How well do first-principles methods describe C6H16Br2GeP2 (C2/c)?

Volume: calculated: r2SCAN+rVV10 11.11 Å³/atom | expt.: 11.41 Å³/atom (120 K, diffraction)